Computed values

RDP (RDP) (I-42d) / DFT-r2SCAN / density: 2.91 g cm⁻³; vs experimental value: density = 2.869 g/cm³ (H2_2)
TaCoRu<sub>2</sub> (P4/mmm) / DFT-r2SCAN / maximum spin moment within an atomic sphere: 1.41 μ_B
WMoSe<sub>4</sub> (P-6m2) / GW (G₀W₀@r2SCAN) / calculated minimum direct energy gap: 1.74 eV / quasiparticle weight at the valence band maximum: 0.75 / Z<sub>CBM</sub>: 0.76 / calculated energy gap including spin-orbit interaction: 1.27 eV / calculated smallest direct gap including spin–orbit coupling (SOC): 1.49 eV; vs experimental value: Mo0.5W0.5Se2 (monolayer, P63/mmc): optical gap = 1.65 eV (monolayer, 12 K, photoluminescence); WMoSe4 (alloy, P63/mmc): smallest direct gap = 1.56 eV (optical absorption at room temperature)
Rb<sub>2</sub>SrNpO<sub>4</sub> (P2/m) / r2SCAN+U / E<sub>form</sub>: -2.7 eV per atom
Y<sub>6</sub>PtS<sub>5</sub> (C2/m) / DFT-r2SCAN / imaginary dielectric function ε<sub>2</sub> (interband only) at 3 eV: 3.0 / imaginary dielectric function ε<sub>2</sub> (interband only) at 5 eV: 4.6
Na<sub>4</sub>Sm<sub>3</sub>TmS<sub>8</sub> (R-3m) / r2SCAN shifted to the HSE06 gap (remark: 4f levels left out) / energy at which direct absorption first reaches 1 per micrometre: 3.78 eV / calculated absorption onset energy minus bandgap: 0.68 eV / energy at which direct absorption first reaches 10 per micrometre: 3.89 eV / direct optical absorption coefficient α at λ = 589 nm: 0.00 per μm / limiting efficiency of a 0.5-micrometre-thick solar cell based on the direct absorption spectrum: 0.6 %
C<sub>7</sub>H<sub>9</sub>FO<sub>3</sub> (P2<sub>1</sub>2<sub>1</sub>2<sub>1</sub>) / r2SCAN+rVV10 / mean Bader effective charge Q<sub>B</sub> of C: 0.36 e / mean Bader effective charge Q<sub>B</sub> of H: 0.20 e / mean Bader effective charge Q<sub>B</sub> of O: -1.19 e / mean Bader effective charge Q<sub>B</sub> of F: -0.68 e
barytocalcite barium calcium carbonate / DFT-r2SCAN / cell volume per atom: 13 Å³ per atom; vs experimental value: volume = 13.32 Å³/atom (diffraction)
Zr<sub>2</sub>Au (C2/m) / DFT-r2SCAN / optical reflectivity R at 450 nm: 59 % / optical reflectivity R at 550 nm: 57 % / optical reflectivity R at 633 nm: 57 % / optical reflectivity R at 650 nm: 57 %
C<sub>2</sub>H<sub>10</sub>N<sub>2</sub>Nd<sub>2</sub>O<sub>16</sub>S<sub>4</sub> (P-1) / r2SCAN+rVV10 / mean Bader effective charge Q<sub>B</sub> of N: -1.14 e / mean Bader effective charge Q<sub>B</sub> of H: 0.34 e / mean Bader effective charge Q<sub>B</sub> of Nd: 2.37 e / mean Bader effective charge Q<sub>B</sub> of C: 0.31 e / mean Bader effective charge Q<sub>B</sub> of S: 4.08 e / mean Bader effective charge Q<sub>B</sub> of O: -1.43 e
Rb<sub>3</sub>PbSn<sub>2</sub>Cl<sub>9</sub> (P-3m1) / r2SCAN+rVV10 / electron band mass: 0.37 m0
Ca<sub>2</sub>BiNiO<sub>6</sub> (P2<sub>1</sub>/m) / r2SCAN+U / calculated energy gap: 0.0 eV
Sr<sub>4</sub>Pd<sub>3</sub>Ag (Pmm2) / DFT-r2SCAN / mean Bader effective charge Q<sub>B</sub> of Sr: 1.30 e / mean Bader effective charge Q<sub>B</sub> of Pd: -1.38 e / mean Bader effective charge Q<sub>B</sub> of Ag: -1.08 e
K<sub>2</sub>CaCeO<sub>4</sub> (P2/m) / DFT-r2SCAN / ΔE<sub>hull</sub>: 2 meV per atom / energy of cohesion: 5.17 eV per atom / density: 4.04 g cm⁻³
Bi<sub>2</sub>NiOsO<sub>8</sub> (P-1) / r2SCAN+U / distance between the nearest osmium and oxygen atoms: 1.85 Å / distance between the nearest nickel and oxygen atoms: 1.92 Å / distance between the nearest bismuth and oxygen atoms: 2.15 Å
CaMg<sub>2</sub>Ti<sub>2</sub>O<sub>7</sub> (Cmc2<sub>1</sub>) / DFT-r2SCAN / E<sub>form</sub>: -3.2 eV per atom
CeHBr<sub>2</sub> (R3m) / r2SCAN+rVV10 shifted to the HSE06 gap / long-wavelength limit of the optical refractive index n<sub>∞</sub>: 1.87 / electronic contribution to the dielectric constant: 3.51 / RI at 589 nm: 1.90 / optical anisotropy Δn in the long-wavelength limit: 0.062 / optical birefringence at 589 nm: 0.067 / ν<sub>d</sub>: 46
Ru<sub>2</sub>GeP (P2<sub>1</sub>/c) / DFT-r2SCAN / colour parameter L*: 73 / a* coordinate in CIELAB color space: 0.00 / b* coordinate in CIELAB colour space: -2 / chroma C*: 2
AgAuBi (F-43m) / DFT-r2SCAN / distance between the nearest silver and gold atoms: 2.87 Å / distance between the nearest gold and bismuth atoms: 2.87 Å
Sc2CuSb4 (P-4m2) / DFT-r2SCAN / E<sub>form</sub>: -0.6 eV per atom
Mn<sub>7</sub>F<sub>16</sub> (R-3) / r2SCAN+U / modulus of rigidity: 25.8 GPa / elastic modulus (E): 69.0 GPa / Poisson's ratio ν: 0.34 / density: 3.64 g cm⁻³ / bulk modulus −V(∂P/∂V): 69.9 GPa / universal elastic anisotropy (A<sub>U</sub>): 0.44
BaLaNiRuO6 (I-4) / r2SCAN+U / ΔE<sub>hull</sub>: 27 meV per atom / density: 7.02 g cm⁻³
SrBiO(BO<sub>3</sub>) (P2<sub>1</sub>/c) / DFT-r2SCAN / r2SCAN gap without SOC: 3.96 eV
C8H8Cl2CoN4 (I4122) / r2SCAN+rVV10 / n(H 1s) per atom summed over filled states: 0.6 / occupied H 1s band center relative to the valence band maximum: -6.70 eV / n(Cl 3p) per atom summed over filled states: 5.7 / occupied Cl 3p band center relative to the valence band maximum: -1.95 eV